hexagonal Si₂Y, sheared by +1.2% between the [0001] and [1-100] axes; vdW-DF-cx; calculated Eg 0.00 eV; vs observed: unstrained Si2Y (phase not stated): band gap 0 eV (metallic, no gap)
Pb₃SSeTe₃Zn₂ in Cm; DD-r2SCANH; calculated Eg 1.08 eV
Ga2AlN3 in Imm2, +2% biaxial strain in the (001) plane, other dimensions held; HSE06; calculated Eg 3.48 eV; vs observed: Ga2AlN3 (alloy, P63mc): band gap 4.09 eV (film, photoluminescence peak)
Al₂LaY in Amm2, using the LaYGa₂ cell parameters; HSE06; calculated Eg 0.00 eV